First-principles data

Task: estimate the HSE06@PBE result for PbFCl-type OSZr.
Answer: computed largest energy gap near the Fermi level 1.904 eV and computed gap between the highest occupied and lowest unoccupied levels 1.904 eV

When La4O12Ti3 (R-3) is measured, the band gap is 3.9 eV (powder, diffuse reflectance).
Q: What does PBE give for rhombohedral La4O12Ti3 [R-3, no. 148]?
A: The computed largest energy gap near the Fermi level is 3.018 eV and the computed gap between the highest occupied and lowest unoccupied levels is 3.018 eV.

Task: estimate the PBEsol result for N substituting for Se (site 3 of 4) in MgZnSe2 [Cm] (25% N).
Answer: computed largest energy gap near the Fermi level 0.562 eV and computed gap between the highest occupied and lowest unoccupied levels 0.000 eV

Task: estimate the HSE06 result for rhombohedral CNNaO [R3m, no. 160].
Answer: computed largest energy gap near the Fermi level 6.056 eV and computed gap between the highest occupied and lowest unoccupied levels 6.056 eV

Experimentally, undoped ClCs (Pm-3m) has a band gap of 8.3 eV.
Task: estimate the HSE06 result for the S_Cl defect in rock-salt ClCs (1-in-16 replacement).
Answer: computed largest energy gap near the Fermi level 2.786 eV, computed gap between the highest occupied and lowest unoccupied levels 1.915 eV, net spin magnetic moment per cell 1 μ_B and highest spin moment of any atom 0.508 μ_B

In experiments on Hf3S5Se (alloy, P-3m1), the band gap is 1.73 eV (300 K, optical absorption edge).
Task: estimate the HSE06@PBE result for trigonal Hf3S5Se [P3m1, no. 156].
Answer: computed largest energy gap near the Fermi level 1.409 eV and computed gap between the highest occupied and lowest unoccupied levels 1.409 eV

In experiments on Cd0.5Zn0.5S0.5Se0.5 (wurtzite, P63mc), the band gap is 2.43 eV (film, 300 K, optical transmission).
Q: What does PBEsol give for the Mn_Zn defect in orthorhombic CdSSeZn [Pmm2, no. 25] (+0.75% biaxial strain in the (100) plane ({100} in the parent tetragonal cell), 1/8 doping)?
A: The computed largest energy gap near the Fermi level is 0.688 eV and the computed gap between the highest occupied and lowest unoccupied levels is 0.688 eV.

When unstrained ZnIn2Se4 (defect chalcopyrite, I-4) is measured, the band gap is 1.82 eV (photoelectric).
Task: estimate the HSE06 result for ZnIn2Se4 [I-4] (under -1% of biaxial strain in the (001) plane).
Answer: computed largest energy gap near the Fermi level 1.975 eV and computed gap between the highest occupied and lowest unoccupied levels 1.975 eV

Q: What does HSE06@PBE give for the Br_Cl defect (site 1 of 3) in monoclinic Ag2Cl5Na3 [C2/m, no. 12] (1-in-15 replacement)?
A: The computed largest energy gap near the Fermi level is 4.131 eV and the computed gap between the highest occupied and lowest unoccupied levels is 4.131 eV.

When undoped GeO2 (hexagonal, quartz type, P3121) is measured, the band gap is 6.6 eV.
Q: What does PBE+D3 give for Al substituting for Ge in alpha-quartz GeO2 [P3221] (11.1% Al)?
A: The computed largest energy gap near the Fermi level is 2.829 eV and the computed gap between the highest occupied and lowest unoccupied levels is 0.058 eV.

When undoped O2Zr (P21/c) is measured, the band gap is 5.5 eV.
Task: estimate the PBE result for the neutral V_Zr defect in rutile-type O2Zr (periodic cell with 24 atoms).
Answer: computed largest energy gap near the Fermi level 3.160 eV and computed gap between the highest occupied and lowest unoccupied levels 0.000 eV

Task: estimate the r²SCAN result for the In_Mn defect in orthorhombic Cl2Mn [Ccce, no. 68] (1-in-8 replacement).
Answer: computed largest energy gap near the Fermi level 1.430 eV and computed gap between the highest occupied and lowest unoccupied levels 0.223 eV